First-principles data

We ran vdW-DF on the (10-10) surface of C14 YOs2 [P63/mmc] (9.1 Å film) and found that its WF is 2.57 eV.
When a free-standing 2D crystal of TaWS4 [Cm, #8] (1L) is calculated with PBE+D3(BJ), the density of states N(E) averaged over approximately EF ± 0.2 eV is 0.442 states/eV per atom.
When N_i (q = 0) in Sc3InGaN5 [Cm, #8] (30-atom cell, chemical potentials of the pure elements) is calculated with LDA (remark: doubtful: it includes the strain energy of another functional's geometry), the E_f is 1.85 eV.
We ran AM05 on diamond-cubic germanium and found that its theoretical band gap is 0.17 eV.
When V_Si (q = 0) (10-fold site) in CoNiSi4 [R-3m, #166] (24-atom cell, chemical potentials of the pure elements) is calculated with WC (remark: doubtful: it includes the strain energy of another functional's geometry), the E_f is 2.44 eV.
We ran GGA-PBEsol on V_Ta (q = 0) (site 2 of 2) in HfTa2NbC4 [P2/m, #10] (32-site supercell) and found that its density of states N(E) averaged over approximately EF ± 0.4 eV is 0.266 states/eV per atom.
We ran rVV10 on Ge2Sb4SeTe7 [Cm, #8] and found that its volume per atom is 32.1 A^3/atom.
When a neutral Se vacancy in ZrTiS2Se2 [P-3m1] (24-atom cell) is calculated with PBE+D3(BJ), the average outward displacement of the defect's nearest neighbors is 0.190 angstrom and the maximum displacement of a host atom from its unrelaxed position is 0.198 angstrom.
We ran LDA on Cd_Ga in Ge2SbGaTe5 [P3m1, #156] (1 of 4 replaced) and found that its density of states N(E) averaged over approximately EF ± 0.4 eV is 0.340 states/eV per atom.
Experiment gives SrSi2 (P4132) a = 6.515 Å (cubic, about 1.5 wt% Ca impurity, X-ray powder diffraction) and a density of 3.401 g/cm³ (X-ray). When α-strontium disilicide is calculated with r²SCAN, the a-axis length is 6.539 angstrom, the density is 3.416 g cm⁻³, the mean NN distance is 2.682 angstrom and the min. internuclear distance is 2.390 angstrom.
We ran GGA-PBE on a neutral Ni vacancy in L12 MnNi3 [Pm-3m] (32-atom cell, Mn-rich) and found that its E_f is 1.72 eV.
We ran GGA-PBEsol on V_Se (q = 0) in disodium selenite (Na2SeO3) [P321, #150] (36-site supercell) and found that its average outward displacement of the defect's nearest neighbors is -0.433 angstrom and its maximum displacement of a host atom from its unrelaxed position is 1.077 angstrom.
We ran LDA on S_Sb (site 2 of 3) in InGa5As3Sb3 [P3m1, #156] (1 of 9 replaced) (remark: doubtful) and found that its substitution energy is -0.40 eV.
We ran LDA on a (11-20) slab of Al4P3As [R3m, #160] (film thickness 5.9 Å) and found that its E_vac − E_VBM is 5.58 eV.
When a (100) slab of lithium aluminum tetrabromide (LiAlBr4) [Cmmm, #65] (film thickness 12.6 Å) is calculated with PW91 (remark: doubtful: it includes the strain energy of another functional's geometry), the surface energy per unit area is 0.36 J m⁻².
When a sheet of PtS2 [P-3m1] (4 layers) is calculated with optB88-vdW, the EA is 4.92 eV.
When S_As in In2PAs [P-4m2, #115] (1 of 8 replaced) is calculated with GGA-PBE, the substitution energy is -0.01 eV.
When CuAu-ordered AlGaN2 is calculated with LDA, the enthalpy of mixing ΔH_mix from the F-43m end members GaN and AlN is 1.301 meV atom⁻¹.
In experiments on InAgTe2 (I-42d), the volume is 33.02 Å³/atom (diffraction). We ran GGA-PBE on InAgTe2 [P-421m] and found that its volume per atom is 29.9 A^3/atom.
When TaNbTe8 [P422, #89] is calculated with RPBE, the ΔHf is -0.27 eV/atom.
We ran HSE06@PBE on a (100) slab of alpha-anhydrous cadmium sulfate [Pmn21, #31] (film thickness 9.9 Å) and found that its theoretical smallest valence-to-conduction band gap at the same k-point is 4.926 eV.
We ran GGA-PBEsol on V_Ti (q = 0) in HfTiRuN3 [P3m1, #156] (24-atom cell, chemical potentials of the pure elements) and found that its E_f is 2.31 eV.
We ran GGA-PBE on ZrTa3C4 [Pm-3m] and found that its theoretical band gap is 0.00 eV.
We ran GGA-PBEsol on Ta3Nb4VC6N2 [Cm, #8] and found that its ΔHf is -0.49 eV/atom.